{"formula": "PdAu7", "sg": "Fm-3m", "case": "(110) surface", "xc": "r²SCAN+rVV10", "workfunction [eV]": 5.1}
{"formula": "monoclinic PdSe₂", "xc": "HSEsol", "atomic volume [Å3/atom]": 20, "experiment": "PdSe2 (Pbca): volume 21.20 Å³/atom (diffraction)"}
{"formula": "Be2Sn2AsP3", "sg": "C2", "case": "interstitial Li", "xc": "the study of a defect (r²SCAN, against HSE06's band edges)", "E_form (mid-gap Fermi level, growth conditions favoring the defect) [eV]": 0.91, "interstitial formation energy at mid-gap (elemental reference) [eV]": -0.18}
{"formula": "double perovskite Ba₂MgUO₆", "xc": "r²SCAN+rVV10", "G-modulus [GPa]": 65, "Young's modulus (Y) [GPa]": 165}
{"formula": "tetragonal Cu1 In3 Sb2 Te2", "sg": "P-4m2, #115", "xc": "r²SCANh", "net magnetic moment μ [μ_B/atom]": 0.0}
{"formula": "hexagonal Cu1 Os1 Ti1", "sg": "P6₃/mmc, #194", "xc": "DFT (r2SCAN)", "formation energy [eV/atom]": -0.3}
{"formula": "monoclinic Ba4 Mo3 O10", "sg": "P2₁, #4", "case": "spin-unpolarized", "xc": "DFT (r2SCAN)", "atomic volume [Å3/atom]": 15}
{"formula": "monoclinic Cd2 Se1 Te3 Zn2", "sg": "C2, #5", "xc": "the study of doping limits (r²SCAN, against HSE06's band edges)", "n-type dopability limit below the conduction-band minimum (CBM) [eV]": -0.256, "p-type Fermi level limit above Ev [eV]": -0.34}
{"formula": "rhombohedral Ga7 Li3", "sg": "R-3m, #166", "xc": "r²SCAN+rVV10", "formation energy [eV/atom]": -0.2}
{"formula": "hexagonal Ba2 Rh12 Sb7", "sg": "P-6, #174", "xc": "DFT (r2SCAN)", "current spin polarization (I_maj − I_min)/(I_maj + I_min) [%]": 0.00, "lowest Drude plasma frequency in any crystal direction [eV]": 1.35, "largest plasma energy ħω_p along any direction [eV]": 1.89, "ρλ product [10⁻¹⁶ Ω m²]": 35.6, "best-axis ρλ product [10⁻¹⁶ Ω m²]": 25.1, "resistivity times electron mean free path along the axis where the product is largest [10⁻¹⁶ Ω m²]": 45.0}
{"formula": "cubic Ca2 O7 Ta2", "sg": "Fd-3m, #227", "xc": "HSE06 with spin-orbit coupling where it matters, over all directions", "conduction-band effective mass [m₀]": 0.91}
{"formula": "(10-11)-oriented hexagonal Ge1 N1 Sc2 surface", "sg": "P6₃/mmc, #194", "xc": "r²SCAN+rVV10", "γ_surf [J/m2]": 1.7}
{"formula": "(0001)-oriented trigonal N1 O2 Ti6 surface", "sg": "P-31m, #162", "xc": "DFT (r2SCAN)", "workfunction [eV]": 4.1}
{"formula": "orthorhombic As2 O6 Zn3", "sg": "Pbam, #55", "xc": "DFT (r2SCAN)", "atomic volume [Å3/atom]": 16, "experiment": "volume 15.58 Å³/atom (diffraction)"}
{"formula": "(021)-oriented orthorhombic Ca2 Ga3 Pd4 surface", "sg": "Cmce, #64", "xc": "DFT (r2SCAN)", "workfunction [eV]": 3.4}
{"formula": "trigonal Li3 Nb6 O11", "sg": "P-3m1, #164", "xc": "DFT (r2SCAN)", "theoretical Eg [eV]": 0.0}
{"formula": "(310)-oriented cubic Ge7 Si1 surface", "sg": "P-43m, #215", "xc": "DFT (r2SCAN)", "γ_surf [J/m2]": 1.2}
{"formula": "ZnInAsSe", "sg": "R3m", "xc": "DFT (r2SCAN)", "net magnetic moment μ [μ_B/atom]": 0.0}
{"formula": "monoclinic As1 Cu1 Hf2", "sg": "P2₁/m, #11", "xc": "DFT (r2SCAN)", "formation energy [eV/atom]": -0.7}
{"formula": "SrGaP", "sg": "P4/nmm", "xc": "hybrid DFT (HSE06)", "theoretical Eg [eV]": 0.0}
{"formula": "hexagonal Mg5 Rh2", "sg": "P6₃/mmc, #194", "xc": "revTPSS", "net magnetic moment μ [μ_B/atom]": 0.0}
{"formula": "rock-salt ZnO", "sg": "Fm-3m", "case": "interstitial Zn", "xc": "the study of a defect (r²SCAN, against HSE06's band edges)", "E_form (mid-gap Fermi level, growth conditions favoring the defect) [eV]": 1.78, "interstitial formation energy at mid-gap (elemental reference) [eV]": 1.78}
{"formula": "BiAl2Se4", "sg": "P4/nnc", "xc": "the study of doping limits (r²SCAN+rVV10, against HSE06's band edges)", "n-type dopability limit below the conduction-band minimum (CBM) [eV]": 0.48}
{"formula": "tetragonal Ce2 Pb1 Pd2", "sg": "P4/mbm, #127", "xc": "DFT (r2SCAN)", "ρ_calc [g cm⁻³]": 9.54, "energy above the convex hull of competing phases [meV per atom]": -57, "crystal binding energy relative to isolated atoms [eV/atom]": 4.63, "total DOS at the Fermi energy [per eV per atom]": 0.77}
{"formula": "tetragonal In2 Se4 Te1", "sg": "I4/m, #87", "xc": "DD-r²SCANH with spin-orbit coupling", "theoretical Eg [eV]": 2.2}
{"formula": "Ba2SiTe2S2", "sg": "P21/m", "xc": "r²SCAN+rVV10", "particle elongation (Gibbs–Wulff construction)": 1.08, "equilibrium crystal shape (ECS) flatness": 1.188, "area fraction of the dominant facet family in the Wulff shape [%]": 35, "mean specific surface energy of the Wulff polyhedron [J/m2]": 0.40, "formation energy of a 5 nm nanoparticle [eV/atom]": -1.527, "particle sphericity from the Wulff construction": 0.87}
{"formula": "wakefieldite (YVO₄)", "case": "gap: G0W0", "xc": "the Bethe-Salpeter equation (on r²SCAN's bands)", "lowest singlet exciton binding energy from the Bethe–Salpeter equation [eV]": 1.254, "splitting between the lowest singlet and the lowest bright exciton [meV]": 285, "energy of the first non-dark singlet exciton relative to the lowest singlet [meV]": 267, "total oscillator strength f_tot of the first bright exciton [per nm³]": 1.08, "oscillator strength of the first bright exciton along its strongest polarization direction [per nm³]": 3.2, "exciton singlet–triplet splitting [meV]": 421.2}
{"formula": "(010)-oriented monoclinic In2 O16 P4 Ra3 surface", "sg": "P2₁/c, #14", "xc": "DFT (r2SCAN)", "γ_surf [J/m2]": 0.7}
{"formula": "monoclinic Ni2 Sm1 Sn2", "sg": "P2₁/m, #11", "xc": "DFT (r2SCAN)", "atomic volume [Å3/atom]": 19}
{"formula": "rhombohedral As3 Cs1 Hf2 O12", "sg": "R-3c, #167", "xc": "hybrid DFT (HSE06)", "theoretical smallest direct gap [eV]": 6.54}
{"formula": "tetragonal Al4 Bi2 Sn1 Te1", "sg": "I-42m, #121", "xc": "r²SCAN+rVV10", "ρ_calc [g cm⁻³]": 5.18, "energy above the convex hull of competing phases [meV per atom]": 55, "crystal binding energy relative to isolated atoms [eV/atom]": 3.31}
{"formula": "tetragonal Ag2 Mg1 Si1 Te4", "sg": "I-42m, #121", "xc": "hybrid DFT (HSE06)", "net magnetic moment μ [μ_B/atom]": 0.0}